Computed values

Compound & Space group & Case & experiment & Functional & Volume [Å³/atom] \\
\hline
Pd-Au-In compound Pd₂AuIn & P4/mmm & - & - & HSE06 & 16.6 \\
HfW2AlC2 & P63/mmc & - & - & r2SCAN & 12.9 \\
InSiO₃ & P-31m & - & - & PBEsol & 13.6 \\
Heusler TiRu₂Ga & Fm-3m & - & - & LDA & 13.5 \\
Co2Cu3NiAl6 & Pm & - & - & PET-OMat-S (machine-learned potential) & 12.5 \\
lead tin mercury selenide PbSn₂HgSe₄ & P2/m & - & - & PBEsol & 26.0 \\
Cd2HgMg2S4Se & Imm2 & - & - & r2SCAN & 20.1 \\
BaSr2O3 & C2/m & - & - & rigid-ion Morse (force field) & 18.2 \\
Hf2SnS5Te & P3m1 & +4.5% biaxial strain in the (0001) plane & - & r2SCAN+D3(BJ) & 25.3 \\
Fe-Zn compound FeZn₆ & Fm-3m & +3% biaxial strain parallel to (111) & - & MACE-MPA-0 (machine-learned potential) & 15.6 \\
lanthanum nickel oxide LaNiO₃ & Imma & -3% biaxial strain parallel to (001) & unstrained LaNiO3 (R-3c): volume = 11.25 Å³/atom (diffraction) & r2SCAN & 10.8 \\
titanium nickel boride TiNiB & P-3m1 & - & - & PBEsol & 10.8 \\